Computed values

With r2SCAN+rVV10, we obtain for Mg3Pd4In2 [P-3m1] a mean density of states in a window of roughly ±0.4 eV centred on EF of 0.353 states/eV per atom.
Calculations on monoclinic ScIn₃Ga₄O₁₂ [No. 12] with r²SCAN yield a formation energy per atom of -2.21 eV per atom.
With GGA-PBEsol, we obtain for CsRbI2Cl12 [R-3m] an atomic volume of 31.0 Å³/atom.
Calculations on alpha-silicon nitride with DFT-LDA yield a computed width of the largest electronic gap close to EF of 4.559 eV and a computed occupied-unoccupied gap of 4.559 eV. Experimentally, it has an optical gap of 5.6 eV (powder, diffuse reflectance edge).
Calculations on a Sb-on-As substitution (4-fold site) in orthorhombic Ca₂Ni₄PAs₃ [No. 21] (1 in 9) with DFT-LDA yield a mean density of states in a window of roughly ±0.4 eV centred on EF of 0.556 states/eV per atom.
With MS2, we obtain for Fe6Al3InSi6 [P1] (remark: doubtful: it includes the strain energy of another functional's geometry) a mixing enthalpy with respect to P1̄ Fe₃Al₂Si₃ and P1̄ Fe₃In₂Si₃ of -6.172 meV atom⁻¹.
With GGA-PBEsol, we obtain for a Mg-on-Ag substitution in tetragonal W₄Ag [No. 87] (1 in 5) a mean density of states in a window of roughly ±0.4 eV centred on EF of 0.774 states/eV per atom.
With GGA-PBEsol, we obtain for the orthorhombic Y₂Rh₂Zn (010) surface [No. 71] (5.8 Å film) (remark: doubtful) a mean density of states in a window of roughly ±0.2 eV centred on EF of 0.521 states/eV per atom.
With r2SCAN50, we obtain for neutral Pb on the Cd site in monoclinic Cs₃RbCd₂Pb₂ [No. 6] (32-atom cell) a computed width of the largest electronic gap close to EF of 2.266 eV and a computed occupied-unoccupied gap of 2.266 eV.
With DFT-LDA, we obtain for the trigonal Sr₂PtSn₆ (101̄0) surface [No. 164] (11.6 Å film) (remark: doubtful: it includes the strain energy of another functional's geometry) a specific surface energy of 0.55 J/m².
Calculations on the monoclinic LaBrI₂ (110) surface [No. 11] (11.6 Å film) with GGA-PBEsol yield a specific surface energy of 0.25 J/m².
With GGA-PBEsol, we obtain for tetragonal BaPdSiGe₂ [No. 107] a frequency of the lowest Γ-point optical mode (negative values denote imaginary frequencies) of 110.5 cm-1.
Calculations on a (100) slab of tetragonal iridium dioxide (IrO₂) [No. 136] (6.7 Å film) with DFT-LDA (remark: doubtful: it includes the strain energy of another functional's geometry) yield a specific surface energy of 2.72 J/m².
With GGA-PBEsol, we obtain for a neutral S-on-Au antisite in AuHS [Aem2] (48-atom cell) a computed occupied-unoccupied gap of 0.000 eV.
With DFT-LDA, we obtain for the (010) surface of CdS [Pmmn] (19.1 Å film) an electron affinity (EA) of 4.86 eV. Experiment gives CdS (P63mc) an electron affinity of 4.5 eV.
Calculations on Si substituting for In (14-fold site) in Ca4MgIn3 [R-3m] (1 in 12) with rMS-RPBEl yield a mean density of states in a window of roughly ±0.4 eV centred on EF of 0.459 states/eV per atom.
With r²SCAN, we obtain for the (100) surface of Zr2Ni2Sb [P4/mbm] (10.2 Å film) a computed VBM–CBM gap of 0.00 eV.
Calculations on trigonal TiMn₂O₆ [No. 162] with MS2 (remark: not the ground state) yield a net spin moment of 0.67 μB/atom.
Calculations on the (11-20) surface of Li3CuCl4 [R3m] (3.8 Å film) with HISS yield a VBM depth below vacuum of 7.67 eV.
With HSE, we obtain for the monoclinic Ba₈CuGa₂ (001) surface [No. 12] (15.0 Å film) a vacuum work function of 2.16 eV.
Calculations on tetragonal MgHfAl₂ [No. 123] with HSE yield a mean density of states in a window of roughly ±0.4 eV centred on EF of 0.271 states/eV per atom.
Calculations on the (10-10) surface of La3IrPd2Sn3 [P-62m] (19.6 Å film) with HSE (remark: doubtful: it includes the strain energy of another functional's geometry) yield a specific surface energy of 1.06 J/m².
With MACE-MPA-0 (machine-learned potential), we obtain for Cd substituting for Al in Y3AlC3 [Pmma] (1 in 4) a substitutional energy of 0.62 eV.
Calculations on CoPt3Ni2 [C2/m] with HSE (remark: doubtful: it includes the strain energy of another functional's geometry) yield a formation energy per atom of -0.35 eV per atom.
Calculations on triclinic In₂AlGaSe₄ [No. 1] with r²SCAN yield a S-wave velocity of the polycrystalline material of 1.478 km s⁻¹ and a Debye temperature from elastic constants of 161.1 K.
Calculations on tetragonal Rb₃TcO₄ [No. 121] with SG4 yield a GH of 9.91 GPa, a polycrystalline Young's modulus (Hill) of 26.43 GPa, a single-crystal elastic constant C11 of 64.49 GPa, a single-crystal elastic constant C12 of 20.53 GPa, a single-crystal elastic constant C13 of 20.77 GPa and a single-crystal elastic constant C33 of 22.59 GPa.
With HISS, we obtain for a (001)-oriented film of Sc₂TaNbGe₂ (about 15 Å thick, with Ti for the outermost Sc) a mean density of states in a window of roughly ±0.2 eV centred on EF of 0.297 states/eV per atom, a spin polarisation in the vicinity of the Fermi level of 61.01 % and a maximum site-projected spin moment of 1.445 μ_B.
With HSE, we obtain for Mg3Zn4Se7 [R3m] a computed width of the largest electronic gap close to EF of 2.550 eV and a computed occupied-unoccupied gap of 2.550 eV.
With GGA-PBEsol, we obtain for an Al-on-Zn substitution in orthorhombic MgZnRhO₄ [No. 74] (1 in 4) (remark: doubtful) a substitutional energy of -4.10 eV.
With SevenNet-l3i5 (machine-learned potential), we obtain for hexagonal LaCoZn [No. 189] a frequency of the lowest Γ-point optical mode (negative values denote imaginary frequencies) of 21.78 cm-1.
With DFT-LDA, we obtain for neutral interstitial F in rhombohedral In₄GaAl₂As₇ [No. 160] (42-atom cell, from the pure elements) (remark: doubtful: it includes the strain energy of another functional's geometry) a formation energy E_f of -2.49 eV.
With HISS, we obtain for the (100) surface of SnGeSSe [Pmmn] (6.0 Å film) a computed VBM–CBM gap of 0.00 eV.